First-principles data

Cs₂KZrOF₅ (I4mm, tetragonal)
functional: SevenNet-l3i5+D3(BJ) (machine-learned potential)
volume: 20.6 Å³/atom

Ca₃AsBrCl₂ (P4/mmm, tetragonal)
functional: PET-MAD-S 1.6+D3(BJ) (machine-learned potential)
volume: 27.5 Å³/atom

Mg₃CdZn₂S₆ (Cm, monoclinic)
functional: PBEsol
volume: 21.8 Å³/atom

Mg₂NiAg (Fm-3m, cubic)
functional: HSE12s
volume: 16.1 Å³/atom

Co₃AuSn₂ (P-3m1, trigonal), FM
functional: PBEsol
volume: 14.3 Å³/atom

V₃Mn₂Al (P4/mmm, tetragonal)
functional: PBEsol
volume: 12.3 Å³/atom

15R-SiC (R3m, rhombohedral)
functional: PET-OMat-S (machine-learned potential)
volume: 10.5 Å³/atom
measured: SiC (P3m1): volume 10.34 Å³/atom (diffraction)

spinel Ni₃Se₄
functional: PET-OMat-S (machine-learned potential)
volume: 17.7 Å³/atom
measured: Ni3Se4 (C2/m): volume 16.79 Å³/atom (diffraction)